Simulation summary

GAM run on In2Si2O7 (Fd-3m), +1% biaxial strain in the (001) plane finished: atomic volume = 10.0 Å^3/atom; vs experiment: unstrained In2Si2O7 (C2/m): volume 11.89 Å³/atom (300 K, diffraction)
DFT-r2SCAN run on Rh3Mg2In (P4/mmm, tetragonal), in the unit cell of Rh3Zn2In finished: elastic tensor component C33 = 293.1 GPa, elastic tensor component C44 = 104.7 GPa, Poisson's ratio (Voigt–Reuss–Hill average) = 0.295, isotropic aggregate V_P = 5.856 km/s, v_t (polycrystal) = 3.158 km/s, Θ_D (elastic) = 432.1 K
rVV10 run on Sn2MnSe3S3 (Cm, monoclinic), +1% (001) biaxial strain finished: magnetic moment = 0.33 μB per atom
PET-OMAD-S (machine-learned potential) run on Au2InBi3 (P4/mmm, tetragonal) finished: enthalpy of formation = 0.04 eV/atom